DFT results

Formula  Symmetry  Case  measured  Theory  Remark  Result
barium hexafluoroiridate(IV) (BaIrF6)  R-3m  +0.75% biaxial strain parallel to (11-20)  -  r2SCAN  doubtful: the cells may be in different spin or electronic states, so their differences needn't come from the stated change  maximum site-projected spin moment 0.596 μ_B; strain energy per atom -14.77 meV atom⁻¹; average in-plane stress (σxx + σyy)/2 (tensile > 0) 0.295 GPa
TiVInC  P-6m2  -  -  r2SCAN  -  unit cell dimension a 3.080 Å; unit-cell edge length c 13.76 Å; volumetric mass density 6.631 g/cm3; average nearest-neighbor distance 2.290 Å
VNbCSn  P-6m2  -  -  PBEsol  -  density of electronic states g(E) within roughly 0.2 eV on either side of the Fermi level 0.577 states/eV per atom; Hill-averaged shear modulus GH 90.60 GPa; Young's modulus E in the Hill approximation 231.4 GPa; elastic stiffness constant C11 282.4 GPa; elastic stiffness constant C12 108.8 GPa; elastic stiffness constant C13 124.7 GPa
BiSbIn2O6  R3  -  -  PBEsol  -  electron effective mass 1.20 m0
CoGa2Ta  F222  -  -  MGGAC  -  density of electronic states g(E) within roughly 0.4 eV on either side of the Fermi level 0.666 states/eV per atom
Ag2Si  Immm  -  -  PBEsol  without LO-TO splitting  highest phonon wavenumber at q = 0 (without LO–TO splitting) 172 cm⁻¹
InAg7  Fm-3m  -  -  vdW-DF-C09  -  theoretical band gap Eg 0.00 eV
strontium hafnate (SrHfO3)  Imma  -  SrHfO3 (cubic perovskite, Pm-3m): band gap = 6.1 eV  GW (G₀W₀@r2SCAN)  -  theoretical band gap Eg 5.93 eV
Ga3AsSb2  P3m1  -  -  PBEsol  -  lowest zone-centre optic mode frequency (negative when imaginary) 40.24 cm⁻¹; κl,avg (300 K) 18.36 W m-1 K-1; lattice thermal conductivity perpendicular to the c axis at 300 K 18.79 W m-1 K-1; lattice contribution to the c-axis thermal conductivity at 300 K 17.52 W m-1 K-1; average lattice thermal conductivity of the isotopically pure crystal at 300 K 18.70 W m-1 K-1
strontium aluminum niobate (Sr2AlNbO6)  Fm-3m  +3% biaxial strain parallel to (111)  -  HSE06  -  V/N 12.3 Å^3/atom
wurtzite MgSe  P63mc  -  MgSe (zincblende, F-43m): band gap = 4.0 eV  RS-DDH  -  theoretical lowest direct bandgap 4.244 eV
Ti4O  Pm-3m  -  -  HSE06  -  formation energy per atom -1.14 eV atom⁻¹
A15 AuTa3  -  -  volume = 17.78 Å³/atom (diffraction)  rev-vdW-DF2  -  V/N 17.7 Å^3/atom
TlIrRuHf  F-43m  -  -  r2SCAN  -  formation energy per atom -0.37 eV atom⁻¹
IrCoRu2Mo2Si6  Fmm2  +2.4% shear deformation between [010] and [001]  -  BEEF-vdW  -  theoretical band gap Eg 0.00 eV
MnHgS2  P3m1  on the lattice of CdHgS2  -  HISS  -  theoretical band gap Eg 1.49 eV